Crystal & Symmetry & Case & Functional & Volume [A^3/atom] & measured \\
\hline
yttrium hafnium oxide Y$_{2}$Hf$_{2}$O$_{7}$ & C2/m & - & PBE & 16 & - \\
La$_{4}$O$_{3}$S$_{3}$ & P2/m & - & PET-MAD-S 1.6 (machine-learned potential) & 22 & - \\
zinc sulfide ZnS & P6$_{3}$mc & +0.8% biaxial strain in the (0001) plane & PBEsol & 19 & unstrained ZnS (16-layer polytype, P63mc): volume 19.78 Å³/atom (diffraction) \\
NiAs-type NiBi & P63/mmc & - & r²SCAN+rVV10 & 19 & - \\
LaYAl2O6 & P4/mmm & at 1.5 GPa & PET-OMat-S (machine-learned potential) & 11 & - \\
face-centered cubic Pt & - & at 16 GPa & r2SCAN & 15 & Pt (Fm-3m) at ambient pressure: volume 15.08 Å³/atom (diffraction) \\
pre-perovskite PbTiO3 & I4/m & - & MACE-MPA-0 (machine-learned potential) & 15 & volume 14.65 Å³/atom (293 K, diffraction) \\
HfMo2N3 & P-6m2 & - & PET-MAD-S 1.6 (machine-learned potential) & 11 & - \\
hexagonal BN & - & -0.5% biaxial strain in the (0001) plane & r²SCAN+rVV10 & 9 & unstrained BN (P63/mmc): volume 9.04 Å³/atom (diffraction) \\
KCsClI & P4/mmm & at 0.5 GPa & WC & 44 & - \\
PdPt2NiSi4 & Pm & - & LDA & 14 & - \\
ordered Si$_{0.5}$Ge$_{0.5}$ & P$\bar{3}$m1 & - & LDA & 21 & - \\